DFT results

1. In₂CdPd₉ [P3̄m1]: DFT (LDA) calculated bandgap 0.0 eV
2. AlBN₂ [Pmn2₁]: revTPSS calculated bandgap 4.1 eV
3. In₂RhIr [Pmmm]: LDA (VWN) calculated bandgap 0.0 eV
4. CuRb₂Cs₃Sb₂ [R3̄m]: DFT-HSE06 calculated bandgap 1.6 eV
5. Tl₃Ce₃Se₂STe₃ [Cm]: PBEsol+SOC calculated bandgap 0.0 eV
6. Ge₅Si₃ [Cm]: DFT-HSE06 calculated bandgap 1.1 eV
7. BaO [P63mc], on the lattice of PbO: DFT-HSE06 calculated bandgap 3.3 eV; vs measured: unstrained BaO (Fm-3m): band gap 3.95 eV
8. SnAlAgS₄ [I4̄]: r2SCAN+SOC calculated bandgap 2.0 eV
9. Cu₂Zr [P2₁/m], using the ZrGe₂ cell parameters: DFT-HSE06 calculated bandgap 0.0 eV
10. Zn₇CdO₈ [P3m1]: r2SCAN0 calculated bandgap 2.6 eV
11. GaCu₂ScO₄ [P3̄m1], ε_biax = +1.5% in the (0001) plane: DFT (LDA) calculated bandgap 1.0 eV
12. Sr₂AsI [R3̄m]: DFT-HSE06 calculated bandgap 2.2 eV
13. CdZn5O6 [C222], on the lattice of MgZn5O6: DFT-HSE06 calculated bandgap 2.1 eV
14. Li₂K₂SSe [P4mm]: DFT-PBEsol calculated bandgap 2.8 eV
15. PbSi₇ [Cm]: r2SCAN+SOC (remark: doubtful: the gap is so narrow that the bands may be crossed or inverted) calculated bandgap 0.1 eV
16. cubic GeTe [Fm-3m]: HISS calculated bandgap 0.5 eV; vs measured: GeTe (amorphous): optical gap 0.7 eV (amorphous)
17. CrWB₂ [Amm2]: HISS calculated bandgap 0.0 eV
18. SrGa5 [P6/mmm]: DFT-HSE06 calculated bandgap 0.0 eV
19. BiK₂Cs [Fm3̄m]: DD-RSH-CAM calculated bandgap 0.9 eV
20. HfTe [P6̄m2], at 4 gigapascals: DFT (LDA) calculated bandgap 0.0 eV
21. SrMgAg2In2 [P-3m1], +3% shear strain between [1-100] and [0001]: DFT-PBEsol calculated bandgap 0.0 eV
22. Ga₂Al₃InN₆ [Cm]: HSE12s calculated bandgap 3.9 eV
23. SnCuAg [I4mm]: DFT-r2SCAN calculated bandgap 0.0 eV
24. TiBaO₃ [Amm2], under +3.38% shear between [100] and [001]: DFT-HSE06 calculated bandgap 3.9 eV; vs measured: TiBaO3 (perovskite): band gap 3.2 eV (approximate, undoped)
25. Al₂In₃P₄Sb [R3m]: DFT-HSE06 calculated bandgap 0.3 eV
26. Zn₄CdSTe₄ [I4̄]: DFT-HSE06 calculated bandgap 2.1 eV
27. Zn₃Cd₂SSe₄ [R3m], ε_biax = -3% in the (112̄0) plane: DFT-PBEsol calculated bandgap 0.8 eV
28. VB₂ [P6₃/mmc]: PBEsol+DMFT calculated bandgap 0.0 eV; vs measured: VB2 (P6/mmm): band gap 0 eV (a metal, no gap)
29. La2Ni2Zn [Immm]: DFT-HSE06 calculated bandgap 0.0 eV
30. GaAl3SeTe5 [Pm], on the lattice of GaSb3SeTe5: r2SCAN+SOC calculated bandgap 0.5 eV
31. GaZn₂AgSr [Imm2]: SOGGA11 calculated bandgap 0.0 eV
32. MgK₂GeSe₃S [Cm]: vdW-DF2 calculated bandgap 1.5 eV